| Compound | Space group | System | experiment | Theory | Remark | Result |
|---|---|---|---|---|---|---|
| Sn3S5Se | P31m | -1.5% biaxial strain parallel to (0001) | - | PET-OMAD-S+D3(BJ) (machine-learned potential) | - | energy relative to the unstrained cell 4.406 meV/atom; mean in-plane stress, positive in tension -2.211 GPa |
| Mg2Ca2Sr2AsP3 | Cm | - | - | DFT (r2SCAN) | - | mean electronic relative permittivity 7.231; long-wavelength refractive index (mean over directions) 2.689 |
| Rh2As | Fm-3m | - | - | HSE12 | - | density of states within about 0.2 eV of the Fermi level 0.257 states/eV per atom; mean Fermi velocity 10.75 10⁵ m/s |
| TiZrS2Se2 | P3m1 | - | - | rVV10 | - | energy of formation -1.4 eV/atom |
| γ-Sr2GeSe4 | - | -2.25% biaxial strain parallel to (001) | unstrained Sr2GeSe4 (Ama2): band gap 2.0 eV (optical) | GLLB-SC | - | calculated band gap 3.0 eV |
| ZnPtIrTa | I-4m2 | - | - | BEEF-vdW | - | density of states within about 0.2 eV of the Fermi level 0.298 states/eV per atom; mean Fermi velocity 2.925 10⁵ m/s |
| Cu2KRbO2 | Amm2 | - | - | hybrid DFT (HSE06) | - | density 3.376 g/cm³; mean distance to the nearest neighbour 2.137 Å; mean distance from K to its 2 nearest neighbours 2.770 Å; mean distance from Rb to its 2 nearest neighbours 2.774 Å |
| AuCs3Br2 | I4/mmm | - | - | revTPSS | - | volume 50 Å³/atom |
| BaIn2Cl2Br2 | C2/m | - | - | r2SCAN+rVV10 | without LO-TO splitting | top optical phonon 172 cm-1 |
| Ge2STe | I-42d | - | - | r2SCAN+SOC | - | volume 26 Å³/atom |
| t-Se | - | -2% biaxial strain parallel to (0001) | - | DFT (LDA) | doubtful: it relaxed to a cell whose proportions differ from the given one's by over 8% | energy relative to the unstrained cell 3.557 meV/atom; mean in-plane stress, positive in tension -1.060 GPa |
| NiSrH6 | R-3m | - | - | MACE-MPA-0 (machine-learned potential) | - | energy of formation -0.3 eV/atom |
| RhTiAs | F-43m | -1% uniaxial deformation along [111] | unstrained RhTiAs (Pnma): volume 14.88 Å³/atom (diffraction) | SCAN+rVV10 | - | volume 16 Å³/atom |
| NaBVO4 | I-4 | - | - | r2SCAN+D3(BJ) | - | volume 12 Å³/atom |
| Cd3Zn2Se4Te | Imm2 | - | - | optB88-vdW | - | calculated band gap 0.2 eV |
| Cs3FCl2 | P-3m1 | - | - | SevenNet-0 (machine-learned potential) | - | lowest optical phonon at the zone centre (negative if imaginary) 32.61 cm⁻¹ |
| SnBrI3 | P21 | at 1 GPa | - | PET-OMAD-S+D3(BJ) (machine-learned potential) | - | lowest optical phonon at the zone centre (negative if imaginary) 16.28 cm⁻¹ |
| tetragonal SrHfO3 | I4/mcm | +2% biaxial strain in the (001) plane | SrHfO3 (Pnma): band gap 6.1 eV (film, spectroscopic ellipsometry) | DD-RSH-CAM | - | calculated smallest direct gap 6.933 eV |
| MnHgCl2 | C2/m | - | - | DFT-PBEsol | - | lattice constant a 6.152 Å; lattice constant b 3.569 Å; lattice constant c 9.525 Å; density 5.308 g/cm³; mean distance to the nearest neighbour 2.757 Å; β of the conventional cell 102.5 ° |
| Sn4Ge7Pb | P3m1 | - | - | DFT (r2SCAN) | - | density of states within about 0.4 eV of the Fermi level 0.136 states/eV per atom; shear modulus (Hill average) 32.98 GPa; Young's modulus (Hill average) 81.90 GPa; elastic constant C11 98.14 GPa; elastic constant C12 32.85 GPa; elastic constant C13 23.09 GPa |
| ferroelectric NbLiO3 | - | +1.2% uniaxial deformation along [0001] | unstrained NbLiO3 (R3c): volume 10.62 Å³/atom (293 K, diffraction) | PET-OMat-S (machine-learned potential) | - | volume 11 Å³/atom |
| Mn3CrHf2 | R-3m | - | - | DFT (LDA) | doubtful | density of states within about 0.2 eV of the Fermi level 0.975 states/eV per atom; spin polarisation near the Fermi level 31.71 %; largest spin moment on one atom 1.175 μB |
| InPd4Lu | F-43m | - | - | PBEsol+DMFT | - | largest lasting moment of a d shell in the paramagnet 0.019 μB; largest instantaneous moment of a d shell 0.710 μB; mass enhancement of the quasiparticles 1.029 |
| CdSnS2 | R-3m | - | - | N12 | - | calculated band gap 0.4 eV |
| CdZn3Be2SeS3Te2 | P1 | - | - | PET-MAD-S 1.6+D3(BJ) (machine-learned potential) | - | shear modulus (Hill average) 32.80 GPa; Young's modulus (Hill average) 84.22 GPa; highest zone-centre vibration of the computed cell 537.3 cm⁻¹; energy of mixing from Be2Zn3CdSe4Te2 and Be2Zn3CdS4Te2 in the P1 structure 9.873 meV/atom; Poisson's ratio (Hill average) 0.284; longitudinal speed of sound in a polycrystal 4.705 km/s |
| SrO2 | Cmcm | - | - | DFT (r2SCAN) | - | energy relative to the C2/c structure 55.56 meV/atom |
| ZnCdBe2Te4 | P3m1 | - | - | r2SCAN+D3(BJ)-ATM | - | lowest optical phonon at the zone centre (negative if imaginary) 28.44 cm⁻¹; mean electronic relative permittivity 7.221; long-wavelength refractive index (mean over directions) 2.687 |
| MgCuP | P4/nmm | - | - | DFT (LDA) | - | volume 14 Å³/atom |
| La2S2Se | Immm | - | - | PET-OMat-S+D3(BJ) (machine-learned potential) | - | shear modulus (Hill average) 13.47 GPa; Young's modulus (Hill average) 37.04 GPa; Poisson's ratio (Hill average) 0.375; longitudinal speed of sound in a polycrystal 3.953 km/s; transverse speed of sound in a polycrystal 1.767 km/s; elastic Debye temperature 186.1 K |
| AlYLaAg | F-43m | - | - | HISS | - | calculated band gap 0.0 eV |
| In2Ir3CoZr2 | C222 | - | - | DFT (r2SCAN) | - | density of states within about 0.2 eV of the Fermi level 0.282 states/eV per atom |
| In5As3SO2 | Pmm2 | +1.6% uniaxial deformation along [100] | - | DFT (r2SCAN) | - | volume 26 Å³/atom |